anatase (titanium dioxide), +1% axial strain in the [001] direction by PET-OMAD-S (machine-learned potential) (remark: without LO-TO splitting) -> ω_max(Γ) 618 cm^-1; vs experimental value: unstrained TiO2 (anatase, I41/amd): highest zone-centre phonon 639 cm⁻¹ (powder, Raman)
Cs2Zn3ZrF12 (R-3m), +1.2% biaxial strain in the (0001) plane by SevenNet-l3i5 (machine-learned potential) -> total energy per atom referenced to zero strain 1.391 meV atom⁻¹, mean biaxial stress (tension positive) 1.033 GPa
CuZr (#8) by r2SCAN -> formation energy from the elements -0.2 eV atom⁻¹
Sn7SSe3Te3 (#8) by PET-OMat-S (machine-learned potential) -> minimum optical phonon frequency ω_min at the Γ point (imaginary modes negative) -83.56 cm^-1
BC2As (Pmm2), +2% biaxial strain in the (100) plane, other dimensions held by PBEsol -> ⟨dNN⟩ 1.777 Å, minimum first-shell coordination distance d_min of B 1.717 Å, distance from B to its farthest first-shell neighbor 1.717 Å
Sc2PBr3 (#123) by PBE -> second-order elastic constant C33 156.7 GPa, second-order elastic constant C44 17.16 GPa, Poisson's ratio from the Hill-averaged bulk and shear moduli 0.255, polycrystalline longitudinal sound velocity 4.983 km/s, polycrystalline transverse sound velocity 2.859 km/s, Debye temperature from elastic wave velocities 320.4 K
Fe5CdO8 (F-43m), at 6 GPa by PET-OMat-S (machine-learned potential) -> volume per atom 11 Å^3/atom
Rh3Cu3Al2 (#166) by MACE-MPA-0 (machine-learned potential) (remark: without LO-TO splitting) -> ω_max(Γ) 266 cm^-1
HfTa3NbC5 (#107), (100) in-plane biaxial strain of -0.75% by BLYP -> mean density of states in a window of roughly ±0.2 eV centred on EF 0.309 states/eV per atom
iron(III) tantalate (#22) by PBE+U -> net spin moment 0.0 Bohr magnetons per atom
CdZn2Te3 (#156) by PET-OMAD-S (machine-learned potential) -> B0 45 GPa
Li2FeNiO4 (I-4m2) by vdW-DF-cx -> net spin moment 0.4 Bohr magnetons per atom